crystal  symmetry  case  functional  remark  result  lab value
MnGaAlS4  -  2D sheet, ΔL/L_0 = +4.5% along the in-plane direction orthogonal to a shortest lattice vector, other dimensions clamped  MACE-MPA-0 (machine-learned potential)  -  strain energy 9.557 meV atom⁻¹; uniaxial stress as force per unit width (positive for tension) 3.752 N/m  -
vacancy-ordered double perovskite Cs2SnCl6  -  under 1 GPa pressure  HSE06@PBE  -  computed band gap 3.93 eV  Cs2SnCl6 (Fm-3m) at ambient pressure: optical gap = 4.89 eV (powder, diffuse reflectance)
ScGaO3  R-3, rhombohedral  -  DFT-PBEsol  -  cell volume per atom 10.7 Å3/atom  -
CaF2-type CoSi2  -  -  DFT-PBE  -  min. optical phonon freq. at Γ (imag. as negative) 325.2 1/cm  -
Au3La  Fm-3m, cubic  -  DFT-PBE  -  Fermi-surface average of v_F 7.177 10⁵ m/s  -
In10GaSn  C2, monoclinic  -  DFT-PBE  -  D(E) averaged from about 0.4 eV below to about 0.4 eV above E_F 0.470 states/eV per atom  -
MoSSe  P3m1, trigonal  -  PBE+D3(BJ)  -  E_f -0.84 eV/atom  -
Cu2Te  Fm-3m, cubic  under 3 GPa pressure  revTPSS  doubtful  D(E) averaged from about 0.2 eV below to about 0.2 eV above E_F 0.032 states/eV per atom  -
Ba2TiSnO6  Fm-3m, cubic  under biaxial strain of -0.8% in the (001) plane  PBE0  -  computed band gap 5.44 eV  -
La2ScAlO6  C2/m, monoclinic  -  SevenNet-0 (machine-learned potential)  -  min. optical phonon freq. at Γ (imag. as negative) 62.98 1/cm  -
AgCu2Al  R3m, rhombohedral  under 4.5 GPa pressure  DFT (r2SCAN)  -  lattice parameter a 4.207 Å; lattice parameter c 20.72 Å; calculated density 8.217 g cm⁻³; mean nearest-neighbour distance 2.511 Å; d_min(Cu–first shell) 2.410 Å; longest Cu bond length in the first coordination shell 3.091 Å  -
AlB2-type NbB2  P6/mmm, hexagonal  -  DFT-PBEsol  -  D(E) averaged from about 0.2 eV below to about 0.2 eV above E_F 0.342 states/eV per atom; Fermi-surface average of v_F 8.157 10⁵ m/s  -